First-principles data

Q: What does SevenNet-0 (machine-learned potential) give for Na3RbF4 (space group Cmmm) (Imma order with 42% unlike pairs)?
A: The atomic volume is 15.6 Å³ per atom.

Q: What does PBEsol give for TaWCr2P4 (space group Amm2)?
A: The atomic volume is 13.4 Å³ per atom.

Q: What does GFN1-xTB (tight binding) give for TaWMo2Se8 (space group P-6m2) (-0.8% biaxial strain in the (0001) plane)?
A: The atomic volume is 19.1 Å³ per atom.

Q: What does LDA give for monoclinic CeCu₃GaAl (space group P2/m, no. 10)?
A: The atomic volume is 15.3 Å³ per atom.

Q: What does LDA give for trigonal MgZnAsI (space group P3m1, no. 156)?
A: The atomic volume is 27.9 Å³ per atom.

Q: What does PBE give for Ti2HfMoC4 (space group P2/m)?
A: The atomic volume is 10.8 Å³ per atom.

Task: estimate the vdW-DF-cx result for monoclinic RuBi₂FeO₆ (space group C2/m, no. 12).
Answer: atomic volume 12.2 Å³ per atom

Task: estimate the PBE result for clinopyroxene MgGeO₃ (+3% uniaxial strain along [001]).
Answer: atomic volume 11.5 Å³ per atom
Measurements on unstrained MgGeO3 (C2/c) find a volume of 10.88 Å³/atom (293 K, diffraction).

Task: estimate the PBEsol result for monoclinic AlInGa₂Zn₂O₈ (space group Pm, no. 6) (-0.5% uniaxial strain along [100]).
Answer: atomic volume 11.0 Å³ per atom

Q: What does PET-OMat-S (machine-learned potential) give for fluorite-type MgH₂?
A: The atomic volume is 8.8 Å³ per atom.
When MgH2 (P42/mnm) is measured, the volume is 10.27 Å³/atom (diffraction).

Q: What does MACE-MPA-0 (machine-learned potential) give for SnSi6C7 (space group R3m) (+1% biaxial strain in the (11-20) plane)?
A: The atomic volume is 11.5 Å³ per atom.

Task: estimate the PBE result for Ge3SiO8 (space group P2/m) (-1% biaxial strain in the (100) plane).
Answer: atomic volume 9.3 Å³ per atom

Q: What does PBE give for Li2GeWO6 (space group R-3) (+3.6% biaxial strain in the (10-10) plane)?
A: The atomic volume is 10.3 Å³ per atom.

Q: What does PET-OMAD-S (machine-learned potential) give for trigonal InGa₃Al₂N₆ (space group P3m1, no. 156)?
A: The atomic volume is 11.7 Å³ per atom.

Q: What does PBEsol give for tetragonal MgZnO₂ (space group P4/mmm, no. 123)?
A: The atomic volume is 9.5 Å³ per atom.

Q: What does r²SCAN give for monoclinic SnGe₃Se₄ (space group C2/m, no. 12)?
A: The atomic volume is 23.5 Å³ per atom.

Q: What does r²SCAN give for tetragonal CaSnO₃ (space group P4mm, no. 99)?
A: The atomic volume is 13.2 Å³ per atom.
Experiment gives CaSnO3 (Pm-3m) a volume of 10.97 Å³/atom (diffraction).

Q: What does Stillinger-Weber (force field) give for orthorhombic Cd₃Hg₃Zn₂Se₈ (space group Cmm2, no. 35) (+1.6% biaxial strain in the (001) plane)?
A: The atomic volume is 27.0 Å³ per atom.

Task: estimate the r²SCAN result for hexagonal Cu₃V₂Sb₄ (space group P6₃/mmc, no. 194) (-2.25% uniaxial strain along [1-100]).
Answer: atomic volume 18.2 Å³ per atom

Task: estimate the r²SCAN result for M'-LuTaO4 (space group P2/c).
Answer: atomic volume 12.0 Å³ per atom
When it is measured, the volume is 11.92 Å³/atom (diffraction).

Q: What does PBEsol give for orthorhombic Pt₃Pd₅ (space group Cmm2, no. 35)?
A: The atomic volume is 14.7 Å³ per atom.

Task: estimate the PBEsol result for tetragonal ThPt₂Si₂ (space group I4/mmm, no. 139) (-3.6% biaxial strain in the (100) plane).
Answer: atomic volume 17.0 Å³ per atom

Task: estimate the PET-MAD-S 1.6 (machine-learned potential) result for double perovskite Rb₂AgSbCl₆ (+2.4% biaxial strain in the (111) plane).
Answer: atomic volume 30.5 Å³ per atom

Q: What does MACE-MPA-0 (machine-learned potential) give for monoclinic SnSiO₄ (space group P2, no. 3) (+1.2% biaxial strain in the (100) plane)?
A: The atomic volume is 15.1 Å³ per atom.

Task: estimate the PBEsol result for tetragonal Sr₃HfTiO₇ (space group I4mm, no. 107) (+1.2% biaxial strain in the (001) plane).
Answer: atomic volume 13.9 Å³ per atom

Task: estimate the rigid-ion Morse (force field) result for cubic perovskite SrSnO₃ (at 2.5 GPa).
Answer: atomic volume 13.3 Å³ per atom
Experimentally, SrSnO3 (Pnma) at ambient pressure has a volume of 13.13 Å³/atom (diffraction).

Task: estimate the PBE+U result for tetragonal EuNi₂Bi₂ (space group P4/nmm, no. 129).
Answer: atomic volume 22.8 Å³ per atom

Q: What does PBE+D3(BJ) give for trigonal TaNbS₄ (space group P3̄m1, no. 164)?
A: The atomic volume is 18.8 Å³ per atom.

Task: estimate the r²SCAN result for tetragonal SiSn (space group I4̄m2, no. 119).
Answer: atomic volume 21.5 Å³ per atom

Q: What does MACE-MPA-0 (machine-learned potential) give for monoclinic Bi₃AlO₆ (space group Cm, no. 8)?
A: The atomic volume is 15.0 Å³ per atom.

Q: What does MACE-MPA-0 (machine-learned potential) give for rhombohedral Fe₂Ni₃ (space group R3̄m, no. 166) (-0.75% biaxial strain in the (0001) plane)?
A: The atomic volume is 11.3 Å³ per atom.

Task: estimate the MACE-MPA-0 (machine-learned potential) result for orthorhombic CdB₄Ge (space group Pmmm, no. 47) (remark: doubtful: it relaxed to a cell whose proportions differ from the given one's by over 8%).
Answer: atomic volume 11.5 Å³ per atom